| Crystal | Space group | System | Method | Remark | Result | lab value |
|---|---|---|---|---|---|---|
| Ga<sub>2</sub>Si<sub>2</sub>O<sub>7</sub> | C2/m | -3.6% strain applied along the [001] axis | r2SCAN | - | a 6.290 Å; lattice parameter b 8.231 Å; unit-cell edge length c 4.500 Å; volumetric mass density 4.521 g/cm³; average nearest-neighbor distance ⟨d<sub>NN</sub>⟩ 1.672 Å; minimum first-shell distance around Si 1.582 Å | - |
| V2Ni3 | Cmcm | - | PET-OMat-S (machine-learned potential) | - | volume per atom 11.7 Å³ per atom | - |
| Sc<sub>6</sub>PAs<sub>5</sub> | C2/m | - | PET-MAD-S 1.6 (machine-learned potential) | without LO-TO splitting | ω<sub>max</sub>(Γ) 274 1/cm | - |
| C12H6Se6 | C2/c | at 6 GPa | r2SCAN+D4 | - | volume per atom 11.9 Å³ per atom | C12H6Se6 (C2/c) at ambient pressure: volume = 16.01 Å³/atom (295 K, diffraction) |
| Al<sub>2</sub>Se<sub>5</sub> | C2/m | at 1.5 GPa | LDA | - | calculated minimum direct band gap 1.425 eV | - |
| Ag<sub>5</sub>Sc<sub>2</sub> | I4/mmm | - | MACE-MPA-0 (machine-learned potential) | without LO-TO splitting | ω<sub>max</sub>(Γ) 185 1/cm | - |
| Al<sub>2</sub>NiPt<sub>2</sub>Ru<sub>3</sub> | P4/mmm | strained +1.8% in shear between [001] and [110] | WC | - | density of states within about 0.2 eV of the Fermi energy 0.953 states/eV per atom | - |
| AlFe<sub>2</sub>V | P4/mmm | - | WC | - | ΔH<sub>f</sub> -0.42 eV per atom | - |
| tellurite (TeO<sub>2</sub>) | - | -0.8% strain applied along the [001] axis | HSE06+D3 | - | maximum distance from O to its first-shell neighbors 2.123 Å | - |
| WNbCN | Pm | -1.5% equibiaxial strain in (001), other strain components zero | PBEsol | - | density of states within about 0.2 eV of the Fermi energy 0.281 states/eV per atom | - |
| SnNiCu<sub>2</sub> | P4/mmm | -4.5% strain applied along the [110] axis | PBEsol+DMFT | - | maximum dynamically screened moment of a d shell in the paramagnetic state 0.044 μB; maximum short-time (τ = 0) d-shell moment 0.924 μB; effective mass enhancement 1.138 | - |
| CBrN | R3m | - | r2SCAN+D3(BJ)+SOC | doubtful | m<sub>e</sub>* 1.12 mₑ | - |
| Al<sub>2</sub>PbS<sub>4</sub> | I422 | - | LDA | - | calculated minimum direct band gap 2.181 eV | - |
| Nb2TaAl | P4/mmm | - | PET-OMat-S (machine-learned potential) | without LO-TO splitting | ω<sub>max</sub>(Γ) 286 1/cm | - |
| W<sub>4</sub>Ta<sub>2</sub>Ti | C2/m | - | r2SCAN | - | volume per atom 16.5 Å³ per atom | - |
| Ni<sub>3</sub>Pt<sub>2</sub>Ge<sub>4</sub> | P3m1 | - | PBEsol | - | ΔH<sub>f</sub> -0.37 eV per atom | - |